Computed values

Compound; Symmetry; Case; Functional; Remark; Volume per atom [Å³/atom]; lab value
ZrSn₃S₇Te; #156; uniaxially strained by -0.8% along [1-100]; r2SCAN+rVV10; -; 24; -
ordered Cs₀.₅K₀.₅HCl₂; #97; -; HSE06; -; 28; -
Ta₄Pt₃; #191; -; WC; -; 17; -
PtCuAl6; P4/mmm; -; EAM (force field); -; 15; -
chalcopyrite AGS; -; -1.6% isotropic strain within the (100) plane; HSE06; -; 21; unstrained AgGaS2 (I-42d): volume 21.15 Å³/atom (diffraction)
Zn₆SSe₂Te₃; #38; -; r²SCAN; -; 25; -
La₂Ru₂GaSi; #99; -; HSE06; -; 22; -
V₂TiZr₂N₅; #160; uniaxially strained by -1.5% along [0001]; r²SCAN; -; 10; -
V₅Ge₃; #193; uniaxially strained by -1% along [1-100]; r²SCAN; doubtful; 14; unstrained V5Ge3 (P63/mcm): volume 14.23 Å³/atom (diffraction)
PdCu₆Al₇; #10; -; GGA-PBEsol; -; 13; -
Fe₃Ir; #123; +2.4% isotropic strain within the (001) plane; TM; -; 13; -
ordered Cd₀.₅Hg₀.₂₅Zn₀.₂₅Se; #6; -; MACE-MPA-0 (machine-learned potential); -; 29; -
HI₃; #11; pressurized to 4.5 GPa; r2SCAN+D3(BJ); -; 29; -
Mg₂LaSbO₆; #146; -; SevenNet-0 (machine-learned potential); -; 13; -
Nb₃Mo₃SnGe; #146; -; PET-OMAD-S (machine-learned potential); -; 16; -
RuNiCu; #44; uniaxially strained by +0.8% along [010]; optB88-vdW; -; 12; -